First-principles data

compound, symmetry, system, method, remark, result, measured
Pd3Te2, "Cmcm, no. 63", "(110) surface, thickness t = 14.8 Å", DFT (LDA), doubtful: it includes the strain energy of another functional's geometry, surface energy γ 1.03 J/m^2, -
NiCu5, "P-3m1, no. 164", -, DFT-PBEsol, -, mean atomic volume 11.1 Å^3/atom, -
Ba2Ir3O9, "I23, no. 197", "Sb dopant on an Ir site (Sb_Ir), on 1 of 6 sublattice sites", hybrid DFT (HSE06), -, energy of substitution -3.09 eV, -
La2RhNi8Al, "Cmmm, no. 65", "neutral vacant La site (Va_La), periodic cell with 36 atoms", r2SCAN+rVV10, -, N(E) within ~0.4 eV of EF 1.083 states/eV per atom, -
MgZrPdCu, "F-43m, no. 216", "(110) surface, thickness t = 9.1 Å", DFT (LDA), -, N(E) within ~0.2 eV of EF 0.814 states/eV per atom, -
CrCo3, "Pm-3m, no. 221", "(111) surface, thickness t = 4.0 Å", DFT (r2SCAN), "doubtful: the cells may be in different spin or electronic states, so their differences needn't come from the stated change", E_vac − EF 4.92 eV, -
W2Mo3S9Se, "Cm, no. 8", -, r2SCAN+D3(BJ), doubtful, average electron effective mass 0.67 m_0, -
V3S4, C2/m, -, MACE-MPA-0 (machine-learned potential), -, mean atomic volume 15.3 Å^3/atom, volume = 15.62 Å³/atom (diffraction)